Q: What does HSE06 hybrid DFT give for BiSO in I4/mmm?
A: The calculated band-gap energy is 1.05 eV.

Task: estimate the HSE06 hybrid DFT result for Pb2Hg2ZnS5 in I-4m2.
Answer: calculated band-gap energy 1.40 eV

Task: estimate the r2SCANh result for ordered Ge₀.₇₅Si₀.₂₅O₂ in Cmmm.
Answer: calculated band-gap energy 4.10 eV

Task: estimate the HSE06 hybrid DFT result for ordered Sr₂LaAl₀.₅In₀.₅O in I4/mmm (constrained to the Ca₄La₂AlInO₂ lattice).
Answer: calculated band-gap energy 0.00 eV

Q: What does HISS give for ScGeS in P4/nmm (constrained to the YGeS lattice)?
A: The calculated band-gap energy is 0.00 eV.

Task: estimate the r2SCAN0 result for C₃IN in P2₁/m.
Answer: calculated band-gap energy 5.20 eV

Task: estimate the HISS result for CrTiSiC3 in P3m1 (remark: doubtful).
Answer: calculated band-gap energy 0.58 eV

Q: What does DFT (PBEsol) give for ordered Sc₀.₇₅In₀.₂₅N in P4/mmm (+0.5% uniaxial deformation along [001])?
A: The calculated band-gap energy is 0.25 eV.

Q: What does PBEsol+DMFT give for Sr₂NbO₄ in I4/mmm (under 5 GPa)?
A: The calculated band-gap energy is 0.00 eV.

Q: What does DD-PBE0 give for Sc₂MgO₄ in R3m?
A: The calculated band-gap energy is 5.47 eV.

Q: What does r2SCAN+D3(BJ) give for InGa2Te2Se in Cm (+1.5% biaxial strain in the (001) plane)?
A: The calculated band-gap energy is 1.19 eV.

Q: What does SCAN give for Hf₂PtTe₆ in P3̄m1?
A: The calculated band-gap energy is 0.00 eV.

Task: estimate the optPBE-vdW result for Na3HgF6 in R3 (at 12 GPa) (remark: doubtful: a missing or small moment may come from starting with too little spin, or none).
Answer: calculated band-gap energy 0.00 eV

Task: estimate the DFT (PBEsol) result for YZrP in Fmmm.
Answer: calculated band-gap energy 0.00 eV

Q: What does HSEsol give for ordered PbGe₀.₅Sn₀.₅ in Pmm2 (under 3 GPa)?
A: The calculated band-gap energy is 0.00 eV.

Task: estimate the r2SCAN meta-GGA result for Ag₃PS₄ in P4̄3m.
Answer: calculated band-gap energy 0.35 eV
Experiment gives Ag3PS4 (Pmn21) a band gap of 2.43 eV (powder, diffuse reflectance).

Q: What does HSE06 hybrid DFT give for NaAg3Li2Sb2 in P3m1?
A: The calculated band-gap energy is 0.00 eV.

Q: What does HSE06 hybrid DFT give for ordered Ge₀.₂Si₀.₈ in I4̄m2 (under 0.5 GPa)?
A: The calculated band-gap energy is 1.05 eV.
In experiments on Ge0.2Si0.8 (alloy, amorphous), the optical gap is 1.62 eV (film, hydrogenated (a-Si1-xGex:H), glow discharge).

Q: What does r2SCAN+rVV10 give for Cu2CdSnSSe3 in Cm (remark: doubtful: the gap is so narrow that the bands may be crossed or inverted)?
A: The calculated band-gap energy is 0.08 eV.

Task: estimate the TASK result for La5NaS8 in I-4.
Answer: calculated band-gap energy 2.97 eV

Task: estimate the DD-r2SCANH result for ordered Ba₀.₅Sr₁.₅MgAs₂ in Cm (+1.5% strain along the [001] axis, no transverse cell relaxation).
Answer: calculated band-gap energy 1.97 eV

Task: estimate the DD-RSH-CAM result for LuCoH₆ in R3̄m (+0.75% equibiaxial strain in (0001)).
Answer: calculated band-gap energy 3.06 eV

Task: estimate the HSE06 hybrid DFT result for RbAuS in Cmcm (constrained to the CsAuS lattice).
Answer: calculated band-gap energy 2.75 eV

Q: What does optB86b-vdW give for SrHfO₃ in Cmcm (-1.5% equibiaxial strain in (010))?
A: The calculated band-gap energy is 4.16 eV.
Experimentally, unstrained SrHfO3 (cubic perovskite, Pm-3m) has a band gap of 6.1 eV.

Task: estimate the HSE06 hybrid DFT result for ordered Sn₀.₇₅Ge₀.₂₅ in Fm3̄m.
Answer: calculated band-gap energy 0.00 eV

Q: What does r2SCAN+SOC give for pyrochlore Lu₂V₂O₇ (under 12 GPa)?
A: The calculated band-gap energy is 0.00 eV.

Q: What does HSE06 hybrid DFT give for In₃AuO₆ in P1̄?
A: The calculated band-gap energy is 2.60 eV.

Task: estimate the DFT-LDA result for Ag₂IrCuAl₂ in F222 (constrained to the Ru₂IrCuAl₂ lattice).
Answer: calculated band-gap energy 0.00 eV

Task: estimate the HSE06 hybrid DFT result for W₄TiC₅ in Amm2.
Answer: calculated band-gap energy 0.00 eV

Task: estimate the HSE06 hybrid DFT result for Nb₄InC₂Se in P6̄m2.
Answer: calculated band-gap energy 0.00 eV

Q: What does RS-DDH+SOC give for KZnSb in P63/mmc?
A: The calculated band-gap energy is 1.03 eV.

Q: What does r2SCAN meta-GGA give for ordered BaHf₀.₇₅Zr₀.₂₅O₃ in P4/mmm?
A: The calculated band-gap energy is 3.89 eV.